Calculated properties

Crystal, Space group, System, Theory, Remark, Calculated band-gap energy [eV], measured
orthorhombic NiIrGeSi, "Pmc21, no. 26", -, DFT-LDA, -, 0.00, -
monoclinic Li2P3, "C2/m, no. 12", -, GGA-PBEsol, -, 0.78, -
SrMgAgN, F-43m, -, HSE, "doubtful: the k-points may have missed a band edge, or a crossing of bands", 0.22, -
trigonal GaIn2Te2Se, "P3m1, no. 156", -, GGA-PBEsol, -, 0.00, -
monoclinic ordered W0.25Mo0.75S2, "Cm, no. 8", +0.5% [001] uniaxial strain, PBE+D3(BJ), -, 0.79, -
monoclinic ordered Zr0.5Ti0.5O2, "P21/m, no. 11", "(100) biaxial strain, ε = -1.5%", GGA-PBEsol, -, 2.84, "unstrained Zr0.5Ti0.5O2 (alloy, Pbcn): band gap 3.65 eV (diffuse reflectance at room temperature)"
monoclinic Rb2N2O3Se2S, "Pm, no. 6", "biaxially strained by +1.6% in the (001) plane, cell otherwise fixed", GGA-PBE, -, 1.11, -
orthorhombic Al7Ag, "Pmmm, no. 47", in the unit cell of CuAl7, GGA-PBEsol, -, 0.00, -
cubic PbHfO3, Pm-3m, at 3 GPa, GLLB-SC, -, 4.66, "PbHfO3 (perovskite, Pbam) at ambient pressure: band gap 3.4 eV (optical measurement)"
tetragonal In2AgN, "P4/mmm, no. 123", -, LAK, -, 0.00, -
Bi4Se3Te3, -, sheet, GGA-PBE, -, 0.87, -
ScFeGe, P-62m, spins ferromagnetic, GGA-PBEsol, -, 0.00, -
hexagonal ordered GaSe0.5S0.5, "P-6m2, no. 187", +2% [1-100] uniaxial strain, optB88-vdW, -, 0.85, -
6H-SiC, P63mc, -, HSE06@PBE, -, 2.97, "band gap 3.03 eV (6H, 0 K, indirect)"
hexagonal ordered Sc0.5Al0.5N, "P-6m2, no. 187", -, GGA-PBE, -, 1.77, -
trigonal ordered MoSe0.5Te1.5, "P3m1, no. 156", -, DFT-LDA, -, 0.55, -
zinc-blende ZnS, -, -, HSE, -, 3.24, "band gap 3.7 eV (zincblende, 300 K)"
BiSbTe2, P3m1, -, PBE0@PBE, "doubtful: the step to a band edge, which was taken from another method's bands, may not hold here", 0.43, -
Rb2GeS3, C2/m, -, PBE0@PBE, -, 4.04, -
monoclinic Sn2Cu3Ag3, "Pm, no. 6", "(001) biaxial strain, ε = +2.4%", r²SCAN, -, 0.00, -
tetragonal niobium monophosphide, "I41md, no. 109", "(001) biaxial strain, ε = +1.6%", r²SCAN, -, 0.00, "unstrained NbP (I41md): band gap 0 eV (a metal, no gap)"
SrCaSn2O6, P4/mmm, -, HSE06@PBE, -, 2.90, -
CdGa2GeN4, I-4, -, GGA-PBEsol, -, 0.91, -
monoclinic zinc metatitanate, "C2/m, no. 12", -, LAK, -, 3.54, ZnTiO3 (R-3): band gap 3.1 eV
rhombohedral In2SiS, "R3m, no. 160", -, HSE03, -, 0.00, -
cubic Ru3Hf, "Pm-3m, no. 221", -, GGA-PBE, -, 0.00, -
hexagonal gallium(III) arsenide, "P63mc, no. 186", in the unit cell of GaP, rVV10, -, 0.86, "unstrained GaAs (ZnS type, F-43m): band gap 1.35 eV (298 K)"
cubic Ag7Li, "Fm-3m, no. 225", "under uniaxial strain of +1.6% in the [110] direction, other dimensions fixed", DFT-LDA, -, 0.00, -
LaYFe2O6, P4/mmm, -, GGA-PBE, -, 0.00, -
tetragonal lead titanium oxide, -, +3% [001] uniaxial strain, GW (G0W0@PBE), -, 3.36, -
Ga2Al2BP5, R3m, -4.5% uniaxial strain along [11-20], GGA-PBE, -, 0.55, -
LiAuTe, Fddd, +3% uniaxial strain along [010], PBEsol+D3, -, 1.05, -